1. intermetallic YbIn3 (space group Pm-3m): DFT (PBEsol) DOS within ~0.2 eV of E_F 0.557 states/eV per atom, mean carrier speed at the Fermi energy 5.931 10⁵ m/s
2. La3AgO6 (space group P2/m), (110) surface, 12.7 Å film: HSE06 hybrid DFT surface energy 0.7 J/m^2
3. intermetallic CaPd4Sn2 (space group I4/mcm), palladium-site lithium, 1 in every 16 substituted: r2SCAN+D3(BJ)-ATM DOS within ~0.4 eV of E_F 0.381 states/eV per atom
4. delafossite CoPdO2, palladium-site ruthenium, 1 in every 7 substituted: DFT (PBEsol) (remark: doubtful) substitutional energy 1.0 eV
5. intermetallic TaW3Mo4 (space group Immm), (010) facet, 6.7-Å-thick slab: DFT (PBEsol) workfunction 4.9 eV
6. Mo4C3 (molybdenum carbide) (space group R3m), neutral molybdenum monovacancy (site 1 of 4), 28-atom supercell: DFT (PBEsol) DOS within ~0.4 eV of E_F 0.547 states/eV per atom
7. WMoCr, (100) film, about 9 Å thick (on the ordered crystal's own axes), with Fe for the outermost Cr: DFT (PBEsol) ⟨d_NN⟩ 2.507 Å, thickness t measured between outermost atomic centres 7.528 Å, first-neighbor distance from a substitutional site to the film's host atoms 2.379 Å
8. Ruddlesden-Popper Fe2Sr3O7, oxygen-site hydrogen (site 1 of 3), 1 in every 28 substituted: DFT (PBEsol) substitutional energy 2.3 eV
9. intermetallic Nb3Au2 (space group I4/mmm), gold-site copper, 1 in every 10 substituted: r2SCAN-L (remark: doubtful: it includes the strain energy of another functional's geometry) substitutional energy 0.4 eV
10. intermetallic Pt4Pd5Zn4, (110) slab, roughly 14 angstroms thick, using the ordered phase's crystallographic axes, outermost platinum atoms replaced by iridium: DFT (PBEsol) magnetization M 0.1 Bohr magnetons per atom
11. Cd2STe (space group Pmc21), (010) surface, 22.5 Å film: MS1 ionisation energy 5.3 eV
12. YFe2Ge2 (yttrium iron germanide) (space group I4/mmm): r2SCAN meta-GGA DOS within ~0.2 eV of E_F 0.628 states/eV per atom, spin polarisation in the vicinity of the Fermi level -35.03 %, maximum spin magnetic moment on a single atom 2.384 Bohr magnetons
13. KTl2AgH4 (space group Imm2): EV93 average electron effective mass 0.41 mₑ
14. silver gallium diselenide (space group P-4m2): N12 volume per atom 25 Å³ per atom [experimental value: AgGaSe2 (I-42d): volume 24.42 Å³/atom (diffraction)]
15. cadmium hexafluorozirconate (space group Fm-3m), (001) facet, 16.9-Å-thick slab: GAM theoretical E_g^dir 5.723 eV
16. CaFe2Si2 (calcium iron silicide) (space group I4/mmm): MACE-MPA-0 (machine-learned potential) formation energy -0.4 eV per atom
17. YMn2B2 (yttrium manganese boride) (space group I4/mmm), boron-site gallium, 1 in every 10 substituted: r2SCAN+rVV10 DOS within ~0.4 eV of E_F 0.472 states/eV per atom, spin polarisation in the vicinity of the Fermi level -18.76 %, net spin magnetisation per cell 21.32 Bohr magnetons, maximum spin magnetic moment on a single atom 2.352 Bohr magnetons
18. tantalum monophosphide (space group I41md), phosphorus-site bismuth, 1 in every 18 substituted: rev-vdW-DF2 theoretical gap between the highest occupied and lowest unoccupied levels 0.000 eV
19. monoclinic tantalum(IV) telluride (space group C2/m), tantalum-site lanthanum (site 1 of 2), 1 in every 9 substituted: r2SCAN+D3(BJ) DOS within ~0.4 eV of E_F 0.482 states/eV per atom
20. YInSnBr6 (space group P312): DFT (PBEsol) lowest Γ-point phonon frequency excluding acoustic modes (imaginary reported as negative) 10.07 cm^-1
21. paraelectric antimony sulfide iodide (space group Pnma), neutral iodine monovacancy, 24-atom supercell: r2SCAN+D3(BJ) average outward relaxation of the first-neighbor shell around the defect -0.128 Å, largest atomic shift in the host crystal 0.195 Å
22. OsTlO3 (space group R-3), (11-20) surface, 8.2 Å film: HSE06 hybrid DFT conduction band minimum below the vacuum level 4.3 eV
23. intermetallic Sr3Zn2Sn4 (space group C2/m), (110) facet, 8.7-Å-thick slab: r2SCAN+D3(BJ)-ATM workfunction 3.2 eV
24. HgMgSeTe (space group Pmm2), tellurium-site antimony, 1 in every 8 substituted: r2SCAN meta-GGA unit-cell edge length a 4.455 Å, cell parameter along the b axis 4.452 Å, c 6.272 Å, avg. dopant–NN distance (4 neighbors) 2.747 Å, change in average atomic volume 0.037 %
25. PbSnSeTe (space group P2/m), neutral Te-on-Sn antisite, 32-atom cell, from the pure elements: HSE06 hybrid DFT (remark: doubtful: it includes the strain energy of another functional's geometry) formation energy E_f 1.5 eV
26. intermetallic Ba4Mg2RhCu (space group P-6m2), neutral copper monovacancy, pure-element reservoirs, 32-atom supercell: r2SCAN+D3(BJ)+SOC (remark: doubtful: it includes the strain energy of another functional's geometry) formation energy E_f 0.3 eV
27. LuSeO3F (space group P21/m), (100) facet, 8.5-Å-thick slab: HSE06 hybrid DFT surface energy 0.5 J/m^2
28. ordered Sn0.4Si0.6 (space group Cm), tin-site antimony (site 1 of 4), 1 in every 12 substituted: rVV10 DOS within ~0.4 eV of E_F 0.206 states/eV per atom
29. Y2PbTe4 (yttrium lead telluride) (space group P-1): DFT (PBEsol) unit-cell edge length a 4.352 Å, cell parameter along the b axis 7.522 Å, c 8.575 Å
30. Ba2LaRuO6 (barium lanthanum ruthenium oxide) (space group R-3), barium-site tantalum, 1 in every 6 substituted: DFT (PBEsol) (remark: doubtful: the cell isn't fully relaxed) theoretical widest band gap in the vicinity of the Fermi level 0.917 eV, theoretical gap between the highest occupied and lowest unoccupied levels 0.000 eV
31. Pb2CdS3 (space group Cmcm), (001) surface, 8.7 Å film: HSE06 hybrid DFT ⟨d_NN⟩ 2.681 Å, slab thickness between the outermost nuclei 5.888 Å, shortest interatomic contact 2.539 Å
32. InGa3Al2Sb6 (indium gallium aluminum antimonide) (space group P2): DFT (PBEsol) unit-cell edge length a 7.636 Å, cell parameter along the b axis 3.194 Å, c 11.74 Å